{"formula": "ordered Sn₀.₂₅Si₀.₇₅", "sg": "R3̄m", "case": "(0001) biaxial strain, ε = +1.5%", "xc": "CHGNet 0.3.0 (machine-learned potential)", "lowest zone-centre optic mode frequency (negative when imaginary) [cm^-1]": 25.71}
{"formula": "TiMo₃S₂Se₆", "sg": "P3m1", "case": "(0001) biaxial strain, ε = -4.5%", "xc": "r²SCAN+D3(BJ)", "theoretical band gap E_g [eV]": 0.00}
{"formula": "Cd₃Hg₃S₂Se₄", "sg": "P1", "xc": "rVV10", "remark": "doubtful: it includes the strain energy of another functional's geometry", "Cd₃SSe₂–Hg₃SSe₂ mixing energy (Cc endmembers as reference) [meV atom⁻¹]": 0.513}
{"formula": "Hf₃WN₄", "sg": "Cmmm", "xc": "GGA-PBEsol", "electronic DOS in a window of about ±0.2 eV centered on the Fermi energy [states/eV per atom]": 0.308, "Voigt–Reuss–Hill shear modulus [GPa]": 167.7, "isotropic Young's modulus in the Voigt–Reuss–Hill (VRH) scheme [GPa]": 425.5, "Hill-averaged Poisson ratio": 0.268, "v_L (polycrystal) [km s⁻¹]": 6.019, "aggregate shear-wave velocity V_S [km s⁻¹]": 3.386}
{"formula": "CaC2-type YC₂", "xc": "r2SCAN meta-GGA", "cell length a [Å]": 3.676, "cell parameter along the c axis [Å]": 6.184, "ρ [g/cm3]": 4.487, "mean nearest-neighbour (NN) spacing [Å]": 1.677, "d_min(C–first shell) [Å]": 1.293, "maximum first-shell bond length around carbon [Å]": 1.293, "measured": "a = 3.661, c = 6.173 Å, density = 4.53 g/cm³ (tetragonal)"}
{"formula": "TaGe", "sg": "Fm-3m", "xc": "r²SCAN-L", "ΔE_f [eV per atom]": 0.13}
{"formula": "VTaCSe₂", "sg": "P3m1", "case": "(112̄0) biaxial strain, ε = +1.5%", "xc": "r²SCAN+SOC", "electronic DOS in a window of about ±0.2 eV centered on the Fermi energy [states/eV per atom]": 0.228}
{"formula": "CsNaBr2", "sg": "R-3m", "case": "at 3 GPa", "xc": "SG4", "lowest zone-centre optic mode frequency (negative when imaginary) [cm^-1]": 75.69, "⟨ε_∞⟩": 3.092, "n_avg (long-wavelength limit, mean over directions)": 1.758, "optical birefringence (extraordinary minus ordinary)": 0.048}